Measurements on TiO2 (P42/mnm) find a bulk modulus of 206 GPa (rutile). rVV10 gives rutile TiO2 [P42/mnm] a bulk modulus of 212 GPa. rev-vdW-DF2 predicts that orthorhombic HgCdSBr [Cmmm] has a unit-cell edge length a of 9.523 Å, a lattice constant b of 16.726 Å and a lattice constant c of 5.503 Å. In experiments on NbSi2 (P6222), the volume is 14.60 Å³/atom (diffraction). LAK gives C40 NbSi₂ an average volume per atom of 14.8 A^3/atom. Experiment gives ZrB12 (Fm-3m) a bulk modulus of 234 GPa (from elastic constants measured at low temperature). r²SCAN+D4 predicts that cubic ZrB₁₂ [Fm3̄m] has a bulk modulus of 243 GPa. Experiment gives AlH3 (Pnnm) a volume of 9.52 Å³/atom (293 K, diffraction). optB86b-vdW gives α-AlH₃ an average volume per atom of 8.3 A^3/atom. r²SCANh predicts that monoclinic CsSbSe₂ [P2₁/c] (based on the r²SCAN-rVV10 crystal structure) has a computed band gap of 2.03 eV. Measurements on GeP (C2/m) find a band gap of 0.9 eV. r²SCANh predicts that monoclinic GeP has a computed band gap of 1.62 eV. r²SCAN+D4 predicts that elpasolite Cs₂AgBiCl₆ has a formation energy from the elements of -1.62 eV atom⁻¹. optB88-vdW predicts that cubic Ru₂VSi [Fm3̄m] has a formation energy from the elements of -0.49 eV atom⁻¹. LAK gives defect chalcopyrite HgGa₂S₄ [I4̄] a formation energy from the elements of -0.68 eV atom⁻¹. rVV10 predicts that tetragonal Rh₂VSn [I4/mmm] has a m_spin(V) of 1.06 Bohr magnetons. As measured, MnTe2 (Pa-3) has a = 6.95 Å (C2 (pyrite type), diffraction). HSEsol gives pyrite-type MnTe₂ a unit-cell edge length a of 6.894 Å. revPBE+D3 gives C15 GdRh₂ an average volume per atom of 17.2 A^3/atom. Experiment gives KEuGeS4 (P21) a volume of 25.33 Å³/atom (167 K, diffraction). RPBE gives monoclinic KEuGeS₄ [P2₁] an average volume per atom of 29.5 A^3/atom. When FeGe2 (I4/mcm) is measured, the ordered moment is 1 μB (for Fe, 4.2 K, approximate). HSE06 predicts that CuAl2-type FeGe₂ has a m_spin(Fe) of 2.67 Bohr magnetons. Experimentally, Ba5Ta4O15 (P-3m1) has a band gap of 3.98 eV (powder, UV-vis diffuse reflectance). LC-ωPBE gives trigonal Ba₅Ta₄O₁₅ [P3̄m1] (single point on the r2SCAN geometry) a computed band gap of 9.90 eV. r2SCAN predicts that half-Heusler TiPtSn has a cohesive energy per atom of 5.48 eV atom⁻¹. As measured, CaSi2O5 (C2/c) has a volume of 10.00 Å³/atom (diffraction). vdW-DF2 predicts that monoclinic CaSi₂O₅ has an average volume per atom of 10.7 A^3/atom. PBE gives tetragonal Ba₃InS₄Cl [I4/mcm] a formation energy from the elements of -1.81 eV atom⁻¹. r2SCAN predicts that monoclinic Pb₃Bi(PO₄)₃ [Cc] has a computed band gap of 4.28 eV. LAK gives orthorhombic BaLa₂In₂Se₇ [Pbam] an average volume per atom of 29.5 A^3/atom. B3LYP gives orthorhombic LiEuPSe₄ [Ama2] a m_spin(Eu) of 6.92 Bohr magnetons. In experiments on TmPO4 (I41/amd), the C44 is 67 GPa (zircon, earlier measurement) and the C66 is 16 GPa (zircon, earlier measurement). BEEF-vdW predicts that TmPO4 [I41/amd] has a c33 of 365 GPa, a c44 of 77.9 GPa and a c66 of 21.4 GPa. When CeRu4Sb12 (Im-3) is measured, the optical gap is 0.05 eV (charge hybridization gap, metallic conduction, low temperature, optical conductivity). r²SCAN+rVV10 gives cubic CeRu₄Sb₁₂ [Im3̄] a computed band gap of 0.00 eV.